First-principles data

formula  symmetry  case  method  remark  result  measured
monoclinic MnAgO₄  P2₁/c  (010) face, 12.5 Å film  HSE06  -  computed band gap 2.21 eV  -
orthorhombic Pt₂La₇Te₂  Imm2  Sr-for-La substitution (SrLa) (3-fold site), 1 in 21  r²SCAN  -  substitution energy 0.18 eV  -
TiMn2S6  P-3m1  Cl substituting for S (site 2 of 3), 1 in 24  HSE06  -  net spin moment of the cell 25 μB; largest spin moment on one atom 3.734 μB  -
tetragonal IrCr₅  P4/mmm  neutral Ir-site vacancy (VIr), 24-atom cell, Cr-rich  SevenNet-l3i5 (machine-learned potential)  -  formation energy 2.01 eV  -
monoclinic Al₅Ru₇Nb₂  P2/m  -  PBEsol  doubtful: the average over energy may be far from the value at the Fermi level itself, and can even change the other way  density of states within about 0.4 eV of the Fermi level 0.520 states/eV per atom  -
orthorhombic CoCs₂SiO₄  Cmc2₁  Al-for-Si substitution (AlSi), 1 in 4  HSE06  -  net spin moment of the cell 13 μB; largest spin moment on one atom 2.995 μB  -
trigonal Y₃C₂  P3̄m1  (112̄0) face, 7.2 Å film  PBEsol  doubtful: the gap is so narrow that the bands may be crossed or inverted  computed smallest direct gap 0.202 eV  -
orthorhombic PbK₂O₃  Cmc2₁  Sc-for-Pb substitution (ScPb), 1 in 6  r2SCAN+rVV10  -  computed gap between filled and empty levels 0.379 eV  -
BaCaPt  P4/nmm  (001) surface, 16.1 Å film  r²SCAN  -  mean distance to the nearest neighbour 3.140 Å; distance between the film's outermost nuclei 14.31 Å; shortest distance between two atoms 2.925 Å  -
trigonal ZrHfCN  P3m1  (112̄0) face, 4.8 Å film  HSE06  doubtful: it includes the strain energy of another functional's geometry  surface energy 3.02 J/m2  -
La3PSe2  Immm  (001) surface, 19.2 Å film  HSEsol  doubtful: it includes the strain energy of another functional's geometry  surface energy 0.82 J/m2  -
tetragonal Co₃WTi₄  P4/mmm  -  HSE06  -  computed band gap 0.00 eV  -
monoclinic Sc₄AsS₂  P2₁/m  Si-for-As substitution (SiAs), 1 in 4  PBEsol  doubtful: it relaxed to a cell whose proportions differ from the given one's by over 8%  substitution energy 1.07 eV  -
orthorhombic PtFeCa₄O₈  Cmmm  -  r²SCAN  -  volume 12.4 Å³/atom  -
RhPd8  I4/mmm  neutral Pd vacancy (next to 11 Pd and 1 Rh), 27-atom cell  r2SCAN+SOC  -  density of states within about 0.4 eV of the Fermi level 1.671 states/eV per atom  -
orthorhombic Rh₃Ir  Pmmm  neutral Ir-site vacancy (VIr), 32-atom cell  HSE06  -  density of states within about 0.4 eV of the Fermi level 0.886 states/eV per atom  -
tetragonal Fe₄RuTi₅  P4/mmm  Hf-for-Ti substitution (HfTi) (site 1 of 3), 1 in 20  HSE06  -  substitution energy 0.48 eV  -
tetragonal AgAu₄Pd₄  I4/mmm  (100) face, 4.2 Å film  r²SCAN  -  mean distance to the nearest neighbour 2.754 Å; distance between the film's outermost nuclei 2.814 Å; shortest distance between two atoms 2.598 Å  -
orthorhombic Al₂InNP₂  Imm2  (100) face, 7.5 Å film  HSE06  -  electron affinity 3.62 eV  -
AgZn4  C2/m  neutral Zn-on-Ag antisite, 30-atom cell  HSE06  -  density of states within about 0.4 eV of the Fermi level 0.255 states/eV per atom  -
orthorhombic ordered CaPb₂Te₀.₅Se₁.₅S  Pmm2  -  r2SCAN-L  doubtful: it includes the strain energy of another functional's geometry  formation energy -1.14 eV/atom  -
monoclinic Zn₃Hg₂CdTe₆  Cm  -  r2SCANh  -  computed widest gap near the Fermi level 1.233 eV; computed gap between filled and empty levels 1.233 eV  -
orthorhombic Si₃Ge₂C  Cmc2₁  -  GFN1-xTB (tight binding)  -  transverse speed of sound in a polycrystal 3.895 km/s; elastic Debye temperature 492.3 K  -
monoclinic BeCd₂Mg₃S₃Te₃  Cm  -  WC  -  energy of mixing from Cd5BeS3Te3 and Mg5BeS3Te3 in the Cm structure 29.34 meV/atom  -
monoclinic Pd₂CoSe₄  C2/m  -  r²SCAN  -  transverse speed of sound in a polycrystal 2.020 km/s; elastic Debye temperature 257.8 K  -
CaSiN2  I-42d  (110) surface, 9.2 Å film  HSE06  -  computed band gap 3.80 eV  bulk CaSiN2 (Pbca): optical gap = 4.5 eV (at an unstated temperature, by diffuse reflectance)
HfSnS2Se2  C2  neutral S vacancy (2-fold site), 24-atom cell  HSE06  -  computed gap between filled and empty levels 0.000 eV  -
CdHg2Te3  Cc  Tl substituting for Cd, 1 in 6  HSE06  -  computed gap between filled and empty levels 0.000 eV  -
tetragonal NiSe  P4₂/mnm  (101) face, 9.3 Å film  PBEsol  -  work function 5.10 eV  -
tetragonal SnZr₈  I4/mmm  (110) face, 13.6 Å film  r²SCAN  -  work function 3.94 eV  -
monoclinic HfSnSe₃  P2₁/m  2D sheet, 1 layer  r²SCAN  -  ionization energy 5.16 eV  -
TlSe-type InGaTe2  I4/mcm  (100) surface, 12.4 Å film  r²SCAN  -  computed band gap 0.39 eV  -